| Compound | Symmetry | System | Method | Remark | Result | lab value |
|---|---|---|---|---|---|---|
| Hf3N | P6_322, #182 | - | hybrid DFT (HSE06) | - | electronic DOS in a window of about ±0.4 eV centered on the Fermi energy 0.272 states/eV per atom | - |
| ditantalum silicide (Ta2Si) | I4/mcm, #140 | Al-on-Ta substitution, 1 out of 16 | HISS | - | electronic DOS in a window of about ±0.4 eV centered on the Fermi energy 0.379 states/eV per atom | - |
| La2YAg | C2/m, #12 | - | vdW-DF | - | electronic DOS in a window of about ±0.4 eV centered on the Fermi energy 1.235 states/eV per atom | - |
| ordered PbSe0.5Te0.5 | R3m, #160 | (11-20)-oriented surface, 6.5 Å thick film | HSEsol | - | calculated minimum direct band gap 1.525 eV | bulk PbSe0.5Te0.5 (alloy, Fm-3m): band gap 0.3 eV (300 K, optical gap) |
| Mn2Rh9Cu | P4/mmm, #123 | neutral Mn-on-Cu antisite defect, cell size N_atoms = 48 | DFT (r2SCAN) | - | average nearest-neighbor outward relaxation at the defect site 0.015 angstrom; maximum host-atom displacement Δr_max 0.019 angstrom | - |
| tetratantalum hafnium pentacarbide (HfTa4C5) | I4/m, #87 | F-on-C substitution (next to 2 Hf and 4 Ta), 1 out of 15 | hybrid DFT (HSE06) | doubtful: it includes the strain energy of another functional's geometry | energy of substitution -1.10 eV | - |
| Ag2CdGeSeTe3 | Cm, #8 | (010)-oriented surface, 13.3 Å thick film | DFT (PBEsol) | - | electron affinity (EA) 4.61 eV | - |
| Ba2IrO4 | I4/mmm, #139 | Te-on-Ir substitution, 1 out of 5 | hybrid DFT (HSE06) | - | electronic DOS in a window of about ±0.4 eV centered on the Fermi energy 0.197 states/eV per atom | - |
| Mg5HfAu6 | P-1, #2 | neutral Hf-on-Mg antisite defect (site 1 of 3), cell size N_atoms = 24 | DFT (r2SCAN) | - | average nearest-neighbor outward relaxation at the defect site -0.010 angstrom; maximum host-atom displacement Δr_max 0.044 angstrom | - |
| Ta2NbW5 | I4/mmm, #139 | (100)-oriented surface, 11.3 Å thick film | rev-vdW-DF2 | - | work function 4.99 eV | - |
| Nb4AlC2P | P-6m2, #187 | (11-20)-oriented surface, 7.9 Å thick film | DFT (r2SCAN) | - | average nearest-neighbor distance ⟨dNN⟩ 2.252 angstrom; z_max − z_min of the slab's atomic positions 7.058 angstrom; shortest interatomic contact 2.066 angstrom | - |
| Ti6PdBi | Pm-3, #200 | Ge-on-Bi substitution, 1 out of 4 | r2SCAN+SOC | - | energy of substitution -1.42 eV | - |